| crystal | space group | case | theory | atomic volume [Å³ per atom] | experiment |
|---|---|---|---|---|---|
| RbAlPH | P63mc, #186 | - | WC | 21.3 | - |
| Cd2OSe | Pnma, #62 | - | DFT-PBEsol | 19.9 | - |
| CaAgCuSi2 (calcium silver copper silicide) | I-4m2, #119 | - | DFT-r2SCAN | 17.6 | - |
| wurtzite aluminum antimonide | - | - | DFT-r2SCAN | 29.6 | AlSb (F-43m): volume = 28.86 Å³/atom (diffraction) |
| Mo2GaC (molybdenum gallium carbide) | C2/m, #12 | - | PET-OMat-S (machine-learned potential) | 13.6 | - |
| MoZr2N | C2/m | - | r²SCAN+D3(BJ)-ATM | 16.6 | - |
| GdAsO4 | I41/amd | - | PBE0 | 13.6 | - |
| Ni-Cu-Al compound Ni2CuAl | Fm-3m, #225 | - | EAM (force field) | 12.7 | - |
| SiO2 | I-42d | - | DFT-PBEsol | 15.2 | SiO2 (P3221): volume = 12.56 Å³/atom (diffraction) |
| digallium pentatelluride (Ga2Te5) | I4/m, #87 | (001) biaxial strain, ε = -1.2% | PET-MAD-S 1.6 (machine-learned potential) | 31.8 | - |
| PdSbAs | Pmn21, #31 | - | DFT-r2SCAN | 21.3 | - |
| BeO | F-43m | at 4 GPa | Tersoff (force field) | 7.3 | BeO (P63mc) at ambient pressure: volume = 6.90 Å³/atom (diffraction) |